Computed values

compound  symmetry  system  method  remark  result  experiment
CdP2  Pna21  -  DFT (PBEsol)  -  static dielectric constant 12  -
hexagonal ZrPdAl  No. 194  -  PET-OMat-S (machine-learned potential)  -  single-crystal elastic constant C44 35.22 GPa; Poisson's ratio ν_H in the Hill approximation 0.387; polycrystalline longitudinal sound velocity 4.879 km s⁻¹; polycrystalline shear wave velocity 2.094 km s⁻¹; Debye temperature (elastic) 269.3 K  -
PtPb2  Fm-3m  -  HSE12s+SOC  without LO-TO splitting  top zone-centre optical mode 103 cm^-1  -
AgCuAl2  I-4m2  -  DFT (PBEsol)  -  atomic volume 15 A^3/atom  -
β-Si3N4  P63/m  -  DFT (PBEsol)  -  static dielectric constant 8  static permittivity 7.9 (β, ceramic, 298 K)
orthorhombic ordered AlP0.5As0.5  No. 26  -  r2SCAN meta-GGA  -  calculated minimum direct energy gap 2.154 eV  -
In2Al4P5As  P3m1  -  DFT-LDA  -  atomic volume 22 A^3/atom  -
orthorhombic ordered Ga0.8Al0.2P  No. 44  -  DFT (PBEsol)  -  m_h* (harmonic average over directions) 0.234 m₀; modulus of rigidity (Hill average) 51.37 GPa; VRH-averaged elastic modulus E 128.3 GPa; Poisson's ratio ν_H in the Hill approximation 0.249; empirical-model Hv 7.756 GPa  -
tetragonal ordered Cd0.25Zn0.75O  No. 115  -  HSE06 hybrid DFT  -  calculated band gap E_g 1.6 eV  Cd0.25Zn0.75O (alloy, P63mc): band gap 2.46 eV (film, near-band-edge luminescence)
rhombohedral Ag3TaSSe3  No. 160  -2.25% biaxial strain in the (0001) plane, other dimensions held  HSE06 hybrid DFT  -  calculated minimum direct energy gap 2.976 eV  -
monoclinic LaLu3N2Se2F2  No. 8  +0.5% biaxial strain in the (010) plane  r2SCAN meta-GGA  -  lowest optical phonon frequency at Γ (imaginary shown as negative) 64.84 cm^-1; ε_∞ (isotropic average) 5.530; directionally averaged long-wavelength refractive index 2.352  -
cubic CrRh3  No. 221  -  WC  -  mean density of states in a window of roughly ±0.2 eV centred on E_F 0.961 states/eV per atom; Fermi-surface average of v_F 4.704 10⁵ m/s; spin polarization around the Fermi energy 37.67 %; largest atomic spin magnetic moment 1.743 μ_B  -